Within PBEsol, rock salt lanthanum monoarsenide (-3% isotropic strain within the (001) plane) is found to have a cell volume per atom of 27.1 Å3/atom. Experimentally, unstrained LaAs (Fm-3m) has a volume of 28.72 Å³/atom (diffraction).
Within PBE+D3, BInNP (P3m1) (-0.8% isotropic strain within the (0001) plane) is found to have a cell volume per atom of 13.8 Å3/atom.
Within PBEsol, Li₂O₄RhSc (P-3m1) is found to have a cell volume per atom of 11.9 Å3/atom.
V2WMo (Fm-3m) was studied in PET-OMat-S (machine-learned potential), where its cell volume per atom equals 14.6 Å3/atom.
Within PBEsol, chalcopyrite magnesium silicon nitride is found to have a cell volume per atom of 10.7 Å3/atom.
Within PET-OMat-S (machine-learned potential), orthorhombic tridymite (silicon dioxide) (C222₁) is found to have a cell volume per atom of 15.6 Å3/atom. Experimentally, SiO2 (C2221) has a volume of 15.08 Å³/atom (diffraction).
BiO₆Pb₂Ta (P4/mmm) was studied in PBE, where its cell volume per atom equals 15.7 Å3/atom.
Within RPBE, wurtzite beryllium telluride (+0.75% isotropic strain within the (0001) plane) is found to have a cell volume per atom of 23.6 Å3/atom.
Within PET-OMat-S (machine-learned potential), CMoNRu (P-6m2) is found to have a cell volume per atom of 10.1 Å3/atom.
PtNiSi2 (Pmc21) (-1.2% uniaxial strain along [010]) was studied in PET-OMAD-S (machine-learned potential), where its cell volume per atom equals 13.3 Å3/atom.
ordered Hf₀.₅Ti₀.₅VO₄ (C222) (-1.5% isotropic strain within the (010) plane) was studied in PBEsol, where its cell volume per atom equals 11.5 Å3/atom.
CuScTe2 (R-3m) was studied in PBEsol, where its cell volume per atom equals 23.2 Å3/atom.